Computed values

- CuNaBr$_{2}$ (space group P4/mmm, tetragonal): GGA-PBE lowest optical phonon at the zone centre (negative if imaginary) -75.05 cm⁻¹
- niobium nitride (NbN) (space group P6$_{3}$/mmc, hexagonal), on the lattice of HfN: LDA density of states within about 0.2 eV of the Fermi level 0.314 states/eV per atom
- Si2GeSn (space group R3m), -0.5% uniaxial strain along [11-20]: r²SCAN energy relative to the unstrained cell 0.234 meV/atom, uniaxial stress, positive in tension -0.606 GPa
- VLa$_{2}$Ge$_{6}$ (space group C2/m, monoclinic): GGA-PBE formation energy -0.50 eV per atom
- SnPbBr$_{2}$I$_{2}$ (space group Pm, monoclinic), +0.8% biaxial strain in the (001) plane: rev-vdW-DF2 lattice constant a 7.752 Å, lattice constant b 4.483 Å, lattice constant c 33.27 Å, density 5.311 g/cm³, mean distance to the nearest neighbour 3.097 Å, shortest distance from Sn to its first shell of neighbours 2.964 Å
- TiHfC$_{2}$ (space group R$\bar{3}$m, rhombohedral): GGA-PBEsol density of states within about 0.2 eV of the Fermi level 0.149 states/eV per atom, Drude plasma energy (mean over directions) 3.586 eV, Drude plasma energy (in the basal plane) 3.534 eV, Drude plasma energy (along c) 3.687 eV, resistivity times mean free path, ρλ (mean over directions) 24.61 10⁻¹⁶ Ω m², resistivity times mean free path, ρλ (in the basal plane) 26.02 10⁻¹⁶ Ω m²
- Sr2OCl2 (space group Cmmm), at 3 GPa: GGA-PBE volume 23.0 Å³ per atom
- cadmium sulfide (CdS) (space group P6$_{3}$mc, hexagonal): GGA-PBEsol calculated band gap 1.05 eV [lab value: CdS (hexagonal (greenockite)): band gap 2.42 eV (direct)]
- Al$_{3}$Ga$_{3}$As$_{5}$Sb (space group Cm, monoclinic), +2% biaxial strain in the (001) plane, other dimensions held: mBJ mean electron effective mass 0.14 electron masses
- gold (Au) (space group Im$\bar{3}$m, cubic): GGA-PBEsol mean Fermi velocity 14.03 10⁵ m/s, elastic constant C11 165.1 GPa, elastic constant C12 175.1 GPa, elastic constant C44 70.59 GPa
- Li4TaCo3O8 (space group R-3m), -4.5% uniaxial strain along [0001]: GGA-PBEsol lattice constant a 5.880 Å, lattice constant c 14.01 Å, density 6.096 g/cm³, mean distance to the nearest neighbour 2.012 Å, shortest distance from Li to its first shell of neighbours 2.038 Å, longest distance from Li to its first shell of neighbours 2.133 Å
- Al$_{4}$P$_{3}$As (space group R3m, rhombohedral), -2% uniaxial strain along [1-100]: GGA-PBE volume 21.3 Å³ per atom
- AsAlNSb (space group P3m1, trigonal): LDA density of states within about 0.2 eV of the Fermi level 0.288 states/eV per atom
- VCaGe$_{2}$O$_{7}$ (space group Ama2, orthorhombic): r²SCAN net magnetic moment 0.09 μB per atom
- ZnAl$_{3}$ (space group Pm$\bar{3}$m, cubic): AM05 (remark: without LO-TO splitting) highest zone-center phonon frequency 332 cm⁻¹
- hafnium ditelluride (HfTe$_{2}$) (space group P$\bar{3}$m1, trigonal), -1.5% uniaxial strain along [1-100]: r²SCAN+rVV10 volume 30.6 Å³ per atom
- iron(III) tantalate (FeTaO$_{4}$) (space group Cmm2, orthorhombic): GGA-PBEsol (remark: not the ground state) net magnetic moment 0.82 μB per atom
- CuPt-ordered GaInAs$_{2}$, -1.5% biaxial strain in the (0001) plane: GGA-PBE lowest optical phonon at the zone centre (negative if imaginary) 45.60 cm⁻¹
- cadmium gallate (CdGa$_{2}$O$_{4}$) (space group R3m, rhombohedral): GFN1-xTB (tight binding) volume 13.4 Å³ per atom
- Nb$_{6}$TaP$_{7}$ (space group R$\bar{3}$m, rhombohedral): PET-MAD-S 1.6 (machine-learned potential) elastic constant C44 74.37 GPa
- cubic perovskite barium titanate, +1.2% biaxial strain in the (111) plane: LDA calculated band gap 1.49 eV [lab value: unstrained BaTiO3 (Pm-3m): band gap 3.41 eV (thermal gap from high-temperature equilibrium conductivity (above 600 C), conductivity minimum vs PO2)]
- VReS4, sheet: GGA-PBE electron affinity 4.51 eV
- VSrRbO$_{4}$ (space group P2$_{1}$2$_{1}$2$_{1}$, orthorhombic): PBE+U largest spin moment on one atom 0.000 μB
- PbSiP$_{2}$ (space group R3m, rhombohedral): rev-vdW-DF2 volume 26.2 Å³ per atom
- Al$_{4}$P$_{2}$AsSb (space group Cm, monoclinic): SCAN (remark: doubtful: it includes the strain energy of another functional's geometry) formation energy -0.53 eV per atom
- rock-salt germanium selenide: GGA-PBE density 5.579 g/cm³, mean distance to the nearest neighbour 2.826 Å, lattice constant a 5.651 Å, mean distance from the Se site to its 6 nearest neighbours 2.826 Å [lab value: a = 5.73 Å (high-temperature cubic B1); GeSe (orthorhombic, Pnma): density 5.6 g/cm³ (298 K)]
- Sn$_{3}$SiO$_{8}$ (space group R$\bar{3}$, rhombohedral), +1% biaxial strain in the (0001) plane: rigid-ion Morse (force field) volume 10.4 Å³ per atom
- SnGeSi$_{2}$O$_{8}$ (space group Immm, orthorhombic): GGA-PBE lowest optical phonon at the zone centre (negative if imaginary) 133.6 cm⁻¹
- B3 magnesium oxide: LDA formation energy -2.88 eV per atom [lab value: MgO (Fm-3m): formation enthalpy -601.6 kJ/mol (298 K, microcrystal)]
- KBaZrNbO6 (space group F-43m), +1.6% biaxial strain in the (001) plane, other dimensions held: LDA (remark: doubtful: the result may have an error that comes from the set-up or the analysis) mean electron effective mass 0.47 electron masses
- zinc phosphide (Zn$_{3}$P$_{2}$) (space group Ia$\bar{3}$, cubic), at 15 GPa: GGA-PBEsol volume 15.6 Å³ per atom [lab value: Zn3P2 (P42/nmc) at ambient pressure: volume 18.59 Å³/atom (diffraction)]
- SnSSe (space group R3m, rhombohedral): GGA-PBEsol calculated band gap 0.45 eV [lab value: SnSSe (alloy, P-3m1): band gap 1.59 eV (nanostructure, diffuse reflectance)]